Calculated properties

Cs5NaSe3 in P-62m; HSE06@PBE; calculated smallest direct gap 2.007 eV
Li2FeO3 in Cmc21; PBE; magnetization M 0.00 μB per atom
ordered In0.5Ga0.5S in P-6m2, hexagonal; r2SCAN (remark: doubtful: it includes the strain energy of another functional's geometry); enthalpy of formation -0.71 eV atom⁻¹
millerite (NiS) in R3m, +1% biaxial strain in the (0001) plane; PET-MAD-S 1.6 (machine-learned potential); energy relative to the unstrained structure 1.831 meV atom⁻¹; half-trace of the in-plane stress tensor (compression negative) 2.026 GPa
ordered AlP0.5As0.5 in P-4m2, tetragonal; PBEsol; compression modulus 79 GPa
RhHgPb4 in I422, tetragonal, uniaxial ε_[100] = +1.5%, ε⊥ = 0; SCAN; electronic DOS in a window of about ±0.2 eV centered on the Fermi energy 0.560 states/eV per atom
CaCdSn2 in P4/mmm, tetragonal, (001) plane strained biaxially by +2.4%; revTPSS; electronic DOS in a window of about ±0.2 eV centered on the Fermi energy 0.396 states/eV per atom; energy relative to the unstrained structure 5.472 meV atom⁻¹; half-trace of the in-plane stress tensor (compression negative) 1.968 GPa
GaSc2InN4 in I4/mmm, tetragonal; PBEsol; enthalpy of formation -0.97 eV atom⁻¹
beta-strontium disilicide; PBE; crystallographic density Dx 3.465 g/cm³; average nearest-neighbour interatomic distance 2.624 Å; lattice constant a 4.460 Å; unit-cell edge length c 13.86 Å; mean radius of the first coordination shell around the silicon site 2.335 Å; vs measured: density 3.51 g/cm³ (α-ThSi2 type, high-pressure high-temperature synthesised form, X-ray diffraction), a = 4.438, c = 13.83 Å (α-ThSi2 type, high-pressure high-temperature synthesised form, X-ray diffraction)
HfZr3Ti2N6 in Amm2, orthorhombic; PBEsol (remark: doubtful: it includes the strain energy of another functional's geometry); enthalpy of formation -1.91 eV atom⁻¹
half-Heusler NbRuSb; MACE-MPA-0 (machine-learned potential); mean atomic volume 19.7 Å3/atom
NaLiTa2O4 in P-3m1, trigonal, (0001) plane strained biaxially by +0.8%; PBE; calculated smallest direct gap 1.435 eV
NbTiSe3Te in P3m1, +0.75% biaxial strain in the (0001) plane; rev-vdW-DF2; mean atomic volume 22.8 Å3/atom
molybdenum(IV) telluride, free-standing 2D crystal, uniaxially strained in-plane by -1.6%, normal to a shortest lattice vector; PBEsol; ionization potential (IP) 4.91 eV
CdHgZnSe3 in Imm2, on the lattice of CdHgZnS3; LDA; calculated smallest direct gap 0.296 eV
ZrTiMo2Si4 in Pmm2, orthorhombic, +2% uniaxial deformation along [001]; PBEsol; electronic DOS in a window of about ±0.2 eV centered on the Fermi energy 0.633 states/eV per atom
AgPb4O4Cl, sheet, +1% biaxial strain in its plane; PBE; energy relative to the unstrained structure 0.676 meV atom⁻¹; mean in-plane stress (σxx + σyy)/2 (negative in compression) 0.372 N/m
RhPt2 in P-3m1, +2.25% biaxial strain in the (0001) plane; revPBE; calculated bandgap energy 0.00 eV
RuCo2NiSi8 in P4/mmm, at 8 GPa; PBEsol; electronic DOS in a window of about ±0.4 eV centered on the Fermi energy 0.333 states/eV per atom
NbMo2Al6 in C222, orthorhombic; PBEsol; mean atomic volume 15.6 Å3/atom
LiNa2CuSe2 in P-6m2; PBEsol (remark: doubtful: the gap is so narrow that the bands may be inverted); electron band mass 0.06 mₑ
Bi3SbS6, free-standing 2D crystal; HSE06; calculated bandgap energy 1.44 eV
LuFeCrO4 in R3m, rhombohedral, +2.4% uniaxial deformation along [0001]; PBE; average lateral strain -0.666 %
ilmenite-type ZnSnO3 in R-3; WC; calculated bandgap energy 1.43 eV; vs measured: optical gap 3.7 eV (at an unstated temperature, by optical absorption)